DFT results

As measured, CuSO4 (Pnma) has an ordered moment of 1 μB (for Cu, roughly, by neutron diffraction). r²SCAN gives monoclinic CuSO$_4$ (space group C2/c, monoclinic) a largest local magnetic moment (spin contribution) of 0.692 μ_B and a median optical transition energy E$_{med}$ of 10.10 eV.

MS0 predicts that La2P4O8BrCl (space group I4/mmm) (remark: doubtful: the gap is so narrow that the bands may be crossed or inverted) has a theoretical VBM–CBM gap of 0.03 eV.

OFR2 gives MgSc2SiO6 (space group R-3) a theoretical direct gap E$_g$,dir of 4.879 eV.

SevenNet-0 (machine-learned potential) gives triclinic GaBa (space group P$\bar{1}$, triclinic) a bulk modulus of 20 GPa.

HSE06 gives Ga2Y3N5 (space group C2/m) a mean Y-site bond distance (CN = 6) of 2.393 Å.

r²SCAN gives tetragonal Al$_2$Ba$_3$Se$_6$ (space group I4/mmm, tetragonal) a mean atomic volume of 29.2 Å³/atom.

rVV10 predicts that rhombohedral C$_4$F$_6$ (space group R$\bar{3}$m, rhombohedral) (external pressure of 1.5 GPa) (remark: doubtful) has a directionally averaged hole effective mass (harmonic mean) of 7.534 m0.

r²SCAN+D3(BJ) predicts that trigonal Mo$_3$TiS$_2$Se$_6$ (space group P3m1, trigonal) has a R at 589 nm of 39.53 %, a refractive index n (λ = 589 nm) of 4.286, an optical extinction coefficient at a wavelength of 589 nm of 0.642, a refractive index n (λ = 193 nm) of 1.334 and an optical extinction coefficient at a wavelength of 193 nm of 2.136.

LDA predicts that trigonal AlSBr (space group P3m1, trigonal) (remark: doubtful: it includes the strain energy of another functional's geometry) has an energy difference ΔE with respect to the P21/m phase of -4.03 meV atom⁻¹.

HSE06 gives monoclinic Ge$_2$PbSe$_2$Te$_2$ (space group C2/m, monoclinic) a theoretical VBM–CBM gap of 0.00 eV.

SevenNet-l3i5 (machine-learned potential) predicts that hexagonal Mn$_6$BGe$_2$ (space group P$\bar{6}$2m, hexagonal) (+1% uniaxial deformation along [11$\bar{2}$0]) has a mean atomic volume of 11.4 Å³/atom.

HSE06 gives orthorhombic ordered TaPdGe$_{0.5}$Si$_{0.5}$ (space group Pmc2$_1$, orthorhombic) a theoretical VBM–CBM gap of 0.00 eV.

r²SCAN gives tetragonal In$_3$NiSc$_4$ (space group P4/mmm, tetragonal) (ferromagnetic order) a net magnetization of 0.12 μB/atom.

PBEsol+D3(BJ) predicts that orthorhombic Sr$_3$BaO$_3$ (space group Imm2, orthorhombic) ((001) in-plane biaxial strain of -0.5%) has a theoretical direct gap E$_g$,dir of 0.328 eV.

Experimentally, FeNi (P4/mmm) has a = 2.533, c = 3.582 Å (tetrataenite, tetraauricupride type, primitive tetragonal cell, Z=1). Experimentally, FeNi (tetrataenite, P4/mmm) has a density of 8.28 g/cm³. PBEsol gives L10 FeNi (space group P4/mmm, tetragonal) (remark: not the ground state) an a of 2.456 Å, a lattice constant c of 3.518 Å, a D$_{calc}$ of 8.967 g/cm³, an average nearest-neighbor distance of 2.456 Å, a shortest Fe–neighbor distance in the first coordination shell of 2.456 Å and a maximum first-shell bond length around iron of 2.472 Å.

In the lab, unstrained GeO2 (rutile, P42/mnm) shows a band gap of 4.6 eV (single crystal, spectroscopic ellipsometry). LDA predicts that rutile GeO$_2$ (+1% uniaxial deformation along [100]) has a theoretical VBM–CBM gap of 1.54 eV.

r²SCAN predicts that CdBiSeS (space group R3m) has a ΔE$_f$ of -0.34 eV/atom.

HSE06 gives rhombohedral Sb$_2$AsTe (space group R$\bar{3}$m, rhombohedral) an average DOS within approximately ±0.4 eV of the Fermi level of 0.492 states/eV per atom.

PBEsol gives rhombohedral Fe$_3$Pt$_2$Mn$_3$ (space group R$\bar{3}$m, rhombohedral) (external pressure of 4.5 GPa) (remark: not the ground state) an a of 4.105 Å, a lattice constant c of 20.30 Å, a D$_{calc}$ of 12.15 g/cm³, an average nearest-neighbor distance of 2.512 Å, a shortest Fe–neighbor distance in the first coordination shell of 2.512 Å and a maximum first-shell bond length around iron of 2.560 Å.

revTPSS predicts that Y2AsSb (space group R-3m) has an average DOS within approximately ±0.2 eV of the Fermi level of 0.145 states/eV per atom.

r²SCAN+rVV10 gives orthorhombic ordered SnZnTe$_{0.75}$Se$_{1.25}$ (space group Cmm2, orthorhombic) (ordered Cmm2 structure with 58% unlike-atom pairs) a mean atomic volume of 28.3 Å³/atom.

BLYP gives hexagonal CdK$_2$ (space group P6/mmm, hexagonal) (remark: doubtful: it includes the strain energy of another functional's geometry) a ΔE$_f$ of -0.03 eV/atom.

PBEsol predicts that VCu8 (space group I4/mmm) has a R at 589 nm of 61.30 %, a refractive index n (λ = 589 nm) of 2.971, an optical extinction coefficient at a wavelength of 589 nm of 3.865, a refractive index n (λ = 193 nm) of 1.042 and an optical extinction coefficient at a wavelength of 193 nm of 1.892.

r²SCAN predicts that cubic Pd$_7$V (space group Fm$\bar{3}$m, cubic) has a bulk modulus of 180 GPa.

PBEsol predicts that La2Cu2AlInGa4 (space group Pmm2) (+1.5% biaxial strain in the (100) plane) has an average DOS within approximately ±0.2 eV of the Fermi level of 0.282 states/eV per atom, an energy difference ΔE with respect to the unstrained lattice of 4.556 meV atom⁻¹ and an average of the two in-plane principal stresses (tension taken as positive) of 2.471 GPa.

CHGNet 0.3.0+D3(BJ) (machine-learned potential) predicts that tetragonal SnKCs$_2$OF$_5$ (space group I4mm, tetragonal) (-0.8% uniaxial deformation along [110]) has an energy difference ΔE with respect to the unstrained lattice of 0.249 meV atom⁻¹ and a stress along the uniaxial loading direction (positive for tension) of -0.499 GPa.

r²SCAN predicts that orthorhombic HfSrBaS$_4$ (space group Cmcm, orthorhombic) has an energy relative to the I4mm ordering of 0.848 meV atom⁻¹.

r²SCAN gives triclinic ordered Sr$_{0.5}$Ca$_{0.5}$Sn$_{0.5}$Ge$_{0.5}$Se$_2$ (space group P1, triclinic) a ΔE$_f$ of -1.25 eV/atom.

PBEsol predicts that orthorhombic Co$_7$Pt$_3$ (space group Amm2, orthorhombic) has an average DOS within approximately ±0.2 eV of the Fermi level of 1.111 states/eV per atom, a near-E$_F$ spin polarization of -61.33 % and a largest local magnetic moment (spin contribution) of 1.709 μ_B.

PBEsol gives orthorhombic ordered PbZr$_{0.5}$Ti$_{0.5}$O$_3$ (space group Pmm2, orthorhombic) ((001) in-plane biaxial strain of +0.75%) an energy difference ΔE with respect to the unstrained lattice of 0.833 meV atom⁻¹ and an average of the two in-plane principal stresses (tension taken as positive) of 1.451 GPa.

r²SCAN+rVV10+SOC gives Ba2Ag4InPb3 (space group P-4m2) an average DOS within approximately ±0.2 eV of the Fermi level of 0.479 states/eV per atom.

G0W0+BSE gives monoclinic C$_8$H$_{10}$N$_2$ (space group P2$_1$/c, monoclinic) an E$_b$ (lowest direct exciton) of 2.696 eV, an optical gap (lowest bright exciton) of 7.990 eV and a BSE refractive index at 589 nm of 1.608.